Mg7Zn2Al2 [C2/m], (100) surface, 10.6 Å film / DFT-r2SCAN / calculated band gap Eg 0.00 eV
RuMnSe2 [P-4m2], nanosheet, thickness 1 layer / rVV10 / calculated band gap Eg 0.00 eV
Ag3Au4 [Immm], (110) slab, slab thickness = 11.7 Å / DFT (LDA) / calculated band gap Eg 0.00 eV
Na2SrS2 [P-3m1] / DD-r²SCANH / calculated band gap Eg 4.99 eV
Bi2CuRb2Cs3 [R-3m] / DFT-HSE06 / calculated band gap Eg 0.99 eV
CuP2 [P21/c], (001) surface, 13.7 Å film / HSE06+D3(BJ) / calculated band gap Eg 0.42 eV; vs experiment: bulk CuP2 (P21/c): band gap 1.51 eV (optical absorption edge at room temperature)
Ru8Ni [I4/mmm] / WC / calculated band gap Eg 0.00 eV
TaHfMo2C2N2 [C2/m] / DFT-HSE06 / calculated band gap Eg 0.00 eV
ordered Cd0.2Hg0.8S0.2Se0.8 [Imm2], (010) slab, slab thickness = 4.3 Å / DFT-r2SCAN / calculated band gap Eg 1.43 eV
Ti2NiZn5 [I4/mmm], (100) surface, 7.7 Å film / DFT-r2SCAN / calculated band gap Eg 0.00 eV
InCu3Au [Imma], (100) slab, slab thickness = 8.2 Å / GAM / calculated band gap Eg 0.00 eV
Ni5Si, (010) thin film, thickness ~11 Å, Cu replacing the outermost Ni atoms / DFT-HSE06 / calculated band gap Eg 0.00 eV